PbS3 (space group P21/m) / optB86b-vdW / formation energy -0.2 eV per atom
As2Te2Se (space group R-3m), temperature: 900, bands: hse06, carriers: electrons, doping: 19 / perturbation theory (r2SCAN) / electronic permittivity, as AMSET was given it 33.9
Ti3O2 (space group R-3c) / r²SCAN / magnetic moment 0.0 μB per atom
Eu2Cu9In8 (space group R-3m) / r2SCAN, at 300 K with vibrations / volume at 300 K with vibrations by r2SCAN 18.44 Å³ per atom
BPH4 (space group P31) / r2SCAN+rVV10 / formation energy -0.2 eV per atom
Cu4O3 (space group I41/amd) / r2SCAN+U / formation energy -0.7 eV per atom
BeB2S4 (space group I-4) / r²SCAN / volume 14 Å³ per atom
MoRuGe (space group F-43m) / r²SCAN / theoretical band gap 0.0 eV
Rh3AlBi2 (space group P-62m), (21-31) surface / r²SCAN / surface energy 0.8 J/m²
Rb2Zn3Sn2Sb6 (space group I-43m), temperature: 600, bands: hse06, carriers: holes, doping: 19 / phonons at Γ and the response to a field (r2SCAN) / static permittivity, as AMSET was given it 24.4 / polar phonon's effective energy 12 meV
BiCuO2 (space group P21/m) / r²SCAN / theoretical least direct gap 1.38 eV
ReMn2B(041) slab (space group Cmcm) / r²SCAN / surface energy 2.6 J/m²
AgTe(001) slab (space group Pbca) / r2SCAN+rVV10 / ionization energy 4.7 eV
Ba2Ge (space group Fm-3m) / r²SCAN / volume 43 Å³ per atom; vs experiment: Ba2Ge (Pnma): volume 38.42 Å³/atom (diffraction)
NdNiSb2 (space group P4/nmm), (201) surface, no spin / r²SCAN / surface energy 0.8 J/m²
Ca6PbN2Se (space group Fm-3m), (110) surface / r²SCAN / surface energy 0.9 J/m²